{"formula": "La2GdAcO6", "sg": "P21", "xc": "r2SCAN meta-GGA", "formation energy [eV per atom]": -3.62}
{"formula": "Si: silicon with 2 Na and 1 H added, and 1 Si removed, in charge state −1, structure 91fd56", "xc": "PBEsol", "energy from the start [eV]": -0.90}
{"formula": "Heusler Co2TiSn", "experiment": "net moment = 0.492 μB/atom (at 5 K, by SQUID magnetometry, on a polycrystal)", "xc": "r2SCAN meta-GGA", "magnetic moment [μB per atom]": 0.50}
{"formula": "Na3AuPo2", "sg": "R-3c", "xc": "HSE06 hybrid DFT", "calculated least direct gap [eV]": 2.20}
{"formula": "Ac3In", "sg": "Pm-3m", "xc": "r2SCAN+rVV10", "formation energy [eV per atom]": -0.27}
{"formula": "Rb2Si3B2O10", "sg": "Cc", "xc": "HSE06 hybrid DFT", "calculated least direct gap [eV]": 6.77}
{"formula": "GaSbO4(100)", "sg": "Cmmm", "xc": "r2SCAN+rVV10", "surface energy [J/m²]": 0.86}
{"formula": "Hf2TiRe(110)", "sg": "Fm-3m", "xc": "r2SCAN+rVV10", "work function [eV]": 4.35}
{"formula": "ordered ZnTe0.2Se0.8", "sg": "I-4", "xc": "HSE06 hybrid DFT", "calculated least direct gap [eV]": 2.38}
{"formula": "solid solution of 15 mol% ZnSe in ZnS, Na-doped at a level of 10^16.4 cm⁻³, grown under hydrogen (10^−1 bar, 1000 °C, anion share 1) and thermally annealed at 500 °C", "xc": "HSE (33% exact exchange) defect energies in mass action", "remark": "hydrogen from H2 or its compound with the anion, whichever gives it the lower chemical potential", "log10 of the holes per cm³": 13.61}
{"formula": "Pt4Pb2Si(001)", "sg": "I4/mmm", "xc": "PET-MAD, on a structure that it relaxed and DFT didn't", "adsorption energy of COOH by a learned potential, which relaxed the structure [eV]": 0.34, "adsorption energy of HCOO by a learned potential, which relaxed the structure [eV]": -0.78, "adsorption energy of COOH less that of HCOO by a learned potential, which relaxed the structure [eV]": 1.12}
{"formula": "Nb3Au2", "sg": "I4/mmm", "xc": "r2SCAN+rVV10", "density [g/cm³]": 12.77, "energy above competing phases [meV/atom]": -45, "cohesive energy [eV/atom]": 5.78, "states at Fermi level [per eV per atom]": 0.67}
{"formula": "SmLu2Pd2", "sg": "R-3", "xc": "r2SCAN meta-GGA", "energy above competing phases [meV/atom]": 47, "states at Fermi level [per eV per atom]": 0.97}
{"formula": "LaTh2SbO4", "sg": "P4/mmm", "xc": "r2SCAN meta-GGA", "magnetic moment [μB per atom]": 0.00}
{"formula": "HfO2: polar orthorhombic HfO2 with 1 O, 1 Zr and 1 H added, and 1 Hf removed, in charge state −2, structure 570480", "xc": "PBEsol", "energy from the start [eV]": 0.20}
{"formula": "MoS2, doped with 10^20.32 cm⁻³ Nb, grown at 1100 °C with anion share 0.85", "xc": "HSE06 defect energies with mass action", "log10 of the holes per cm³": 19.59, "supersaturation [eV]": -0.365}
{"formula": "CoCuGa2", "sg": "Fm-3m", "xc": "r2SCAN meta-GGA", "magnetic moment [μB per atom]": 0.00}
{"formula": "Ca2Ir2I", "sg": "P-6m2", "case": "face: (0 0 1)", "xc": "r2SCAN meta-GGA", "share of the equilibrium shape on {0001} [%]": 51}
{"formula": "ScPd3H", "sg": "Pm-3m", "xc": "r2SCAN+rVV10", "volume [Å³ per atom]": 12.9}
{"formula": "CsMgBr3", "sg": "P63/mmc", "case": "Se at the Br position", "xc": "r2SCAN+rVV10", "room-temperature width of the acceptor's emission band [eV]": 0.48, "defect's Huang-Rhys factor": 29.6}
{"formula": "HF with O=C(O)C1CC1 as an additive (temperature 160 °C, pressure 3000 Pa)", "xc": "B3LYP-D3(BJ)", "remark": "the pressure is the additive's, beside 1,000 Pa of HF", "helper's saddle energy on nitride [eV]": -0.29, "helper's saddle energy on oxide [eV]": 0.11}
{"formula": "AgZn2GaS4", "sg": "I-4", "xc": "r2SCAN+rVV10", "density [g/cm³]": 4.48, "energy above competing phases [meV/atom]": 22, "cohesive energy [eV/atom]": 3.51}
{"formula": "ThTcRuP2(001)", "sg": "I-4m2", "xc": "BEEF-vdW, on RPBE's structures", "adsorption energy of N by BEEF-vdW [eV]": -1.13}
{"formula": "Cu on Ga in CHA-type silica with 0 Ge", "xc": "PBE-D4", "binding of N2 [kJ/mol]": 88.8, "binding of CO2 [kJ/mol]": 41.4, "density [g/cm³]": 1.68, "largest sphere that passes [Å]": 3.3}